With LDA, we obtain for HGaO<sub>2</sub> in Cmc2<sub>1</sub>, #36 a calculated band gap of 3.27 eV. Measurements on HGaO2 (α, Pnma) find an optical gap of 5.27 eV (direct allowed transition, sol-gel dip-coated film on quartz, UV-VIS absorption). With HSE06, we obtain for Co<sub>3</sub>CuAl<sub>4</sub> in P4/mmm, #123 an elastic constant C33 of 251.9 GPa, an elastic constant C44 of 146.3 GPa, a Poisson's ratio (Hill average) of 0.220, a longitudinal speed of sound in a polycrystal of 7.354 km/s, a transverse speed of sound in a polycrystal of 4.404 km/s and an elastic Debye temperature of 641.1 K. With r²SCAN, we obtain for Cu2Al2SO3 in Pm (remark: doubtful: the cell and its end members may not have kept one structure) an energy of mixing from CuAlO2 and CuAlS2 in the R-3m structure of 194.3 meV/atom. With HSE06+D3(BJ), we obtain for 2H-stannic sulfide (+0.75% [1-100]/[0001] shear strain) a calculated smallest direct gap of 2.862 eV, an energy relative to the unstrained cell of 0.046 meV/atom and a shear stress of 0.104 GPa. Experimentally, unstrained SnS2 (P-3m1) has a smallest direct gap of 2.88 eV (optical measurement).